Computed values

Sr2YFe3O8 in P4/mmm; DFT-r2SCAN; mean atomic volume: 12.3 A^3/atom [experiment: volume 12.52 Å³/atom (diffraction)]
Ti2MnZnAl4 in P4/mmm; DFT-PBEsol; net magnetization: 0.00 μB per atom
SrCr3Ga5 in P3m1; DFT-r2SCAN; largest site-resolved magnetic moment: 3.50 Bohr magnetons; saturation magnetic polarisation J_s: 0.00 T; abs((N_↑ − N_↓)/(N_↑ + N_↓)) at E_F: 0.00 %; magnetic energy difference ΔE = E_other − E_FM (lowest-energy other order): -243 meV per magnetic atom
Fe3InO6 in Pc; DFT-HSE06; net magnetization: 0.00 μB per atom
Rb3S2F in R-3c; DFT-HSE06; calculated E_g^dir: 3.17 eV; calculated electronic band gap E_g with SOC included: 3.02 eV
SiN2 in Pa-3; r²SCAN+rVV10; crystallographic density D_x: 4.27 g/cm³; energy above the convex hull of competing phases: 328 meV atom⁻¹; cohesive energy per atom: 5.52 eV per atom
CHBNF3 in Pnma; HSE06+D3; mean atomic volume: 12.5 A^3/atom
VO2(M1) in P21/c; r²SCAN+U; E_f: -2.46 eV per atom [experiment: formation enthalpy -1427.2 kJ/mol for V2O4, or -2.4653 eV/atom (alpha, 298 K)]
CaB2TeO6 in P-1; DFT-r2SCAN; E_f: -2.32 eV per atom
tellurium trioxide (TeO3) in Cmcm; r²SCAN+rVV10; net magnetization: 0.00 μB per atom
V2C18SbTe3 in P-3m1; DFT-r2SCAN; E_f: -0.06 eV per atom
Bi2CuCoO6 in P-1; r²SCAN+U+rVV10; E_f: -1.13 eV per atom
PaNiAg4 in P21/m; DFT-r2SCAN; crystallographic density D_x: 11.20 g/cm³; energy above the convex hull of competing phases: 131 meV atom⁻¹; cohesive energy per atom: 3.73 eV per atom; N(E_F): 0.64 per eV per atom
FeAuF5 in C2/c; DFT-HSE06; calculated bandgap: 2.74 eV
AlPO4 in I-4; r²SCAN+rVV10; E_f: -2.85 eV per atom [experiment: AlPO4 (phase not stated): formation enthalpy -1733.8 kJ/mol (single crystal, 298 K)]
Sr5Ca2Hf7(BO3)14 in P-1; PBE0; calculated bandgap: 7.84 eV
ZnHfMoO6 in Pbcn; DFT-r2SCAN; calculated E_g^dir: 2.96 eV
AlB4O7(OH) in Pmmn; DFT-r2SCAN; crystallographic density D_x: 3.43 g/cm³; energy above the convex hull of competing phases: 75 meV atom⁻¹; cohesive energy per atom: 6.28 eV per atom
Ni2Ir2S5 in I-4; r²SCAN+rVV10; mean atomic volume: 16.0 A^3/atom
BiPd2ZrS6 in Pm; r²SCAN+rVV10; E_f: -0.79 eV per atom
HfMnNiZn2Ge4 in P4/nmm; DFT-r2SCAN; calculated bandgap: 0.00 eV
MgSO4·4H2O in P1; r²SCAN+rVV10; mean atomic volume: 8.4 A^3/atom [experiment: MgH8SO8 (P21/c): volume 8.84 Å³/atom (diffraction)]
Li7SbTe2 in Imm2; DFT-r2SCAN; bulk modulus: 28 GPa
Ir3Pt2P2 in R-3m; r²SCAN+rVV10; net magnetization: 0.00 μB per atom